Computed values

According to MS0, the neutral indium vacancy (V_In) (site 2 of 2) in InSbSTe2 (P1, triclinic) (30-atom cell) has a calculated energy gap between occupied and unoccupied states of 0.000 eV.
At the r²SCAN level, P substituting for C in rock-salt ThC (Fm-3m) (1 in 16) shows a substitutional energy of -2.1 eV.
According to r²SCAN, a neutral aluminum-on-titanium antisite (Al_Ti) in Ti3Ir2NiAl3 (P-62m, hexagonal) (27-atom cell) has a mean radial displacement of the defect's first coordination shell (positive outward) of -0.009 Å and a max. displacement of host atoms of 0.048 Å.
At the vdW-DF2 level, PdNi2 (P-3m1, trigonal) shows a calculated band gap of 0.0 eV.
In the lab, bulk Bi2Se3 (tetradymite, R-3m) shows a band gap of 0.27 eV (298 K). According to PBEsol, the (0001) surface of Bi2Se3 (R-3c) (6.5 Å film) has a calculated band gap of 1.0 eV.
At the r2SCAN0 level, Ba6In4O10TeSe (I4/mmm, tetragonal) shows a calculated band gap of 2.1 eV.
At the r²SCAN level, the (100) surface of MoAl (P4/nmm) (4.8 Å film) shows a specific surface energy of 2.8 J m⁻².
At the PBEsol level, a neutral N interstitial in La3Ni2N3P2 (I4/mmm) (50-atom cell) shows a DOS within ~0.4 eV of EF of 0.325 states/eV per atom.
As measured, undoped AgInS2 (I-42d) has a band gap of 1.87 eV (300 K). At the PBEsol level, tantalum replacing indium (Ta_In) in chalcopyrite silver indium disulfide (I-42d, tetragonal) (1 in 8) (remark: doubtful: the moment doesn't fit the electron count, so bands are partly filled on this k-mesh) shows a calculated maximum gap around the Fermi energy of 0.570 eV and a calculated energy gap between occupied and unoccupied states of 0.000 eV.
At the r2SCAN+rVV10 level, the neutral phosphorus vacancy (V_P) (9-fold site) in MgMn6P4 (P-6m2, hexagonal) (33-atom cell) shows a DOS within ~0.4 eV of EF of 0.490 states/eV per atom, a degree of spin polarisation around EF of 1.66 %, a total magnetization of the cell of 44.67 μ_B and a maximum spin magnetic moment on a single atom of 2.782 μ_B.
According to r2SCAN+SOC, a (100) slab of Ti4Nb4Ir (I4/mmm, tetragonal) (9.6 Å film) has a DOS within ~0.2 eV of EF of 1.057 states/eV per atom.
At the mBEEF level, a (010) slab of MnFeGe (Pmmn, orthorhombic) (3.8 Å film) shows a work function of 4.6 eV.
According to r²SCAN, the (010) surface of BaScAuSe3 (P21/m) (4.1 Å film) has a calculated band gap of 2.1 eV.
At the HISS level, a (10-10) slab of GdPt2In (P63/mmc, hexagonal) (7.9 Å film) shows a DOS within ~0.2 eV of EF of 0.378 states/eV per atom, a degree of spin polarisation around EF of -3.00 % and a maximum spin magnetic moment on a single atom of 7.159 μ_B.
According to LDA, Br substituting for O (4-fold site) in fergusonite YNbO4 (C2/c) (1 in 16) has a total magnetization of the cell of 1 μ_B and a maximum spin magnetic moment on a single atom of 0.507 μ_B.
According to HSE06, chlorine replacing selenium (Cl_Se) (next to 2 Cd and 2 Hg) in Cd2HgSe2Te (Cm, monoclinic) (1 in 12) has a calculated maximum gap around the Fermi energy of 0.787 eV and a calculated energy gap between occupied and unoccupied states of 0.000 eV.
At the HISS level, a (100) slab of Ru4NiSi5 (C2/m, monoclinic) (17.6 Å film) shows a calculated band gap of 0.0 eV.
According to r²SCAN, the (100) surface of Rb2NiCl5 (I4mm) (14.1 Å film) has a maximum spin magnetic moment on a single atom of 0.866 μ_B.
According to MACE-MPA-0 (machine-learned potential), BaGe3 (I4/mmm) has a ΔEf of -0.3 eV/atom.
According to r2SCAN+rVV10, the (110) surface of Zr4N (Cmce) (11.1 Å film) has a work function of 3.1 eV.
At the PBEsol+D3(BJ) level, cadmium replacing gallium (Cd_Ga) (site 1 of 2) in In3Ga2AlN6 (R3, rhombohedral) (1 in 4) (remark: doubtful) shows a total magnetization of the cell of 0.279 μ_B and a maximum spin magnetic moment on a single atom of 0.033 μ_B.
According to PBEsol, a (110) slab of CsKAgSb (Ama2, orthorhombic) (10.2 Å film) has a calculated direct band gap of 0.676 eV.
According to HISS, a neutral strontium-on-zinc antisite (Sr_Zn) (4-fold site) in Sr2Zn3Ga4Ge (P-4m2, tetragonal) (30-atom cell) has a DOS within ~0.4 eV of EF of 0.236 states/eV per atom.
At the HSE06 level, Mo4Se3Te5 (Pm, monoclinic) shows a calculated maximum gap around the Fermi energy of 0.986 eV and a calculated energy gap between occupied and unoccupied states of 0.986 eV.
At the rVV10 level, a freestanding sheet of Nb2Mo2S3Se5 (Cm, monoclinic) (1 layer) shows a cleavage energy of 0.5 J m⁻².
In experiments on CrB2 (P6/mmm), the work function is 3.18 eV. At the r²SCAN level, a (10-11) slab of AlB2-type chromium diboride (P6/mmm, hexagonal) (7.7 Å film) (remark: doubtful) shows a work function of 5.0 eV.
At the GAM level, Ti2TaNb3Mn6 (I4mm) shows a DOS within ~0.4 eV of EF of 0.656 states/eV per atom and a degree of spin polarisation around EF of -33.83 %.
At the HSE06 level, K2ScInO4 (P2/m, monoclinic) shows a calculated maximum gap around the Fermi energy of 4.500 eV and a calculated energy gap between occupied and unoccupied states of 4.500 eV.
According to HSE03, Ta3NbC2N2 (P-6m2) has a DOS within ~0.2 eV of EF of 0.455 states/eV per atom.
According to r²SCAN, silicon replacing phosphorus (Si_P) in Fr4ZnP2 (R-3m, rhombohedral) (1 in 8) has a total magnetization of the cell of 1 μ_B and a maximum spin magnetic moment on a single atom of 0.236 μ_B.
At the PBEsol level, V substituting for Ga in SC16 GaAs (Pa-3) (1 in 16) shows a calculated energy gap between occupied and unoccupied states of 0.000 eV.
According to r²SCAN, 1T-TiTe2 (P-3m1) has a DOS within ~0.4 eV of EF of 0.461 states/eV per atom.